Compound	Space group	System	Functional	Remark	Result	measured
tetragonal LiAg6Al	P4/mmm, no. 123	-	DFT-PBEsol	-	theoretical density 8.799 g/cm^3; mean nearest-neighbour distance 2.780 angstrom; unit-cell edge length a 5.566 angstrom; c 4.150 angstrom; average of the 12 shortest interatomic distances from the Li site 2.836 angstrom	-
Ti2MoRh	Pm-3m	-	vdW-DF3-opt1	-	volume per atom 14.8 A^3/atom	-
rhombohedral Sc4PdPt3	R-3m, no. 166	-	DFT-PBEsol	-	formation energy from the elements -1.14 eV/atom	-
CdCrRh2	P4/mmm	-	PET-OMat-S (machine-learned potential)	-	stiffness matrix element C44 78.36 GPa; isotropic Poisson ratio (VRH) 0.321; longitudinal wave velocity of the polycrystalline aggregate 4.079 km s⁻¹; transverse sound velocity vt of the polycrystalline aggregate 2.093 km s⁻¹; θD from elastic constants 283.2 K	-
cubic Np3Te4	I-43d, no. 220	-	DFT-PBEsol	-	magnetic moment 1.86 μB per atom	-
tetragonal ZrRu5Si4	P4/mmm, no. 123	-	MACE-MPA-0 (machine-learned potential)	-	frequency of the lowest Γ-point optical mode (negative values denote imaginary frequencies) 51.67 cm⁻¹	-
hexagonal RbLiWO4	P63, no. 173	-	DFT-HSE06	-	theoretical Eg (direct) 6.276 eV	-
tetragonal W5P4	I4/m, no. 87	-	DFT-r2SCAN	-	formation energy from the elements -0.35 eV/atom	-
Mg2ZnCoF8	P-1	-	DFT-r2SCAN	-	distance from cobalt to the furthest atom in its first coordination sphere 2.063 angstrom	-
Ti2TaCr	P4/mmm	-	MS1	doubtful: it includes the strain energy of another functional's geometry	formation energy from the elements 0.14 eV/atom	-
orthorhombic NiPt2Cu3	Pmmm, no. 47	-	rMS-RPBEl	-	theoretical energy gap 0.00 eV	-
cubic Ti2CrRu	Fm-3m, no. 225	-	DFT-PBEsol	-	electronic DOS in a window of about ±0.2 eV centered on the Fermi energy 1.072 states/eV per atom; mean Fermi speed 3.522 10⁵ m/s; spin polarisation near the Fermi level -56.27 %; maximum local spin moment 1.437 μB	-
monoclinic Ba2AgIn2O6	C2/m, no. 12	-	WC	doubtful: it includes the strain energy of another functional's geometry	formation energy from the elements -1.64 eV/atom	-
Pt2Pd3Ni3	Pmmm	-	DFT-r2SCAN	doubtful; without LO-TO splitting	highest phonon wavenumber at q = 0 (without LO–TO splitting) 244 cm⁻¹	-
rhombohedral InF3 (indium fluoride)	R-3c, no. 167	biaxial ε∥ = -0.75%, (0001) plane	PET-OMat-S (machine-learned potential)	-	volume per atom 16.0 A^3/atom	unstrained InF3 (R-3c): volume 15.19 Å³/atom (diffraction)
tetragonal V4AlSn	I422, no. 97	-	MS1	-	electronic DOS in a window of about ±0.2 eV centered on the Fermi energy 0.900 states/eV per atom	-
Zr3AlN	Cmcm	+3% uniaxial strain along [010]	DFT-r2SCAN	-	distance from nitrogen to the furthest atom in its first coordination sphere 2.296 angstrom; mean transverse strain ε_trans -0.758 %	-
KNi2Se2	I4/mmm	-	DFT-HSE06	doubtful: it relaxed to a cell whose proportions differ from the given one's by over 8%	theoretical energy gap 0.00 eV	band gap 0 eV (metallic, no gap)
tetragonal VRuPd2	P4/mmm, no. 123	-	PET-OMat-S (machine-learned potential)	-	volume per atom 14.2 A^3/atom	-
orthorhombic TaVAl6	Cmmm, no. 65	-	PET-OMAD-S (machine-learned potential)	-	polycrystalline shear modulus in the Voigt-Reuss-Hill approximation 90.43 GPa; Hill Young's modulus EH 219.0 GPa; Γ-point frequency of the computational cell's topmost phonon branch 399.3 cm⁻¹; relative energy E_rel (reference: P4/mmm ordering) -0.413 meV/atom; isotropic Poisson ratio (VRH) 0.211; longitudinal wave velocity of the polycrystalline aggregate 6.740 km s⁻¹	-
tetragonal Sc3PtAu2	P4/mmm, no. 123	using the Sc3PtNi2 cell parameters	MACE-MPA-0 (machine-learned potential)	-	incompressibility 226 GPa	-
triclinic AgAuGa2Te8	P-1, no. 2	-	DFT (LDA)	-	electronic DOS in a window of about ±0.4 eV centered on the Fermi energy 0.461 states/eV per atom	-
B20 chromium monogermanide	-	-	DFT-r2SCAN	-	electronic DOS in a window of about ±0.2 eV centered on the Fermi energy 0.530 states/eV per atom; spin polarisation near the Fermi level -41.87 %; maximum local spin moment 2.096 μB	-
TaNbW2	Fm-3m	-	WC	-	electronic DOS in a window of about ±0.2 eV centered on the Fermi energy 0.661 states/eV per atom; mean Fermi speed 7.287 10⁵ m/s	-
orthorhombic Ag2CuF4	Cmce, no. 64	-	DFT-PBEsol	-	volume per atom 15.1 A^3/atom	-
tetragonal BaAl4	I4/mmm, no. 139	biaxial ε∥ = -1.5%, (001) plane	DFT-r2SCAN	-	lattice strain perpendicular to the (001) planes 0.877 %	-
orthorhombic V2Pd3Au3	Fmmm, no. 69	-	WC	doubtful: it includes the strain energy of another functional's geometry	formation energy from the elements -0.10 eV/atom	-
C4Br4S3	P-1	-0.75% biaxial strain in the (010) plane	r2SCAN+D3(BJ)-ATM	-	volume per atom 22.9 A^3/atom	-
monoclinic BiSbTe2Se2	Cm, no. 8	at a pressure of 1 GPa	DFT-PBEsol	doubtful: the cells may differ in a second way, such as a distortion that only some of them made, so their differences needn't come from the stated change	unit-cell edge length a 14.70 angstrom; b-axis lattice constant 4.185 angstrom; c 5.787 angstrom; theoretical density 6.971 g/cm^3; mean nearest-neighbour distance 2.782 angstrom; shortest Se–X distance (X in the first shell) 2.679 angstrom	-
MnFeSe2F2	Pm	-	DFT (LDA)	-	electronic DOS in a window of about ±0.2 eV centered on the Fermi energy 1.025 states/eV per atom; spin polarisation near the Fermi level -32.34 %; maximum local spin moment 3.748 μB	-
orthorhombic Sc5Bi4Se	Immm, no. 71	-	DFT-PBEsol	-	electronic DOS in a window of about ±0.2 eV centered on the Fermi energy 0.311 states/eV per atom	-
C4H4GaI3N2	P-1	+1.6% biaxial strain in the (001) plane	HSE12s+SOC	-	theoretical Eg (direct) 3.212 eV	-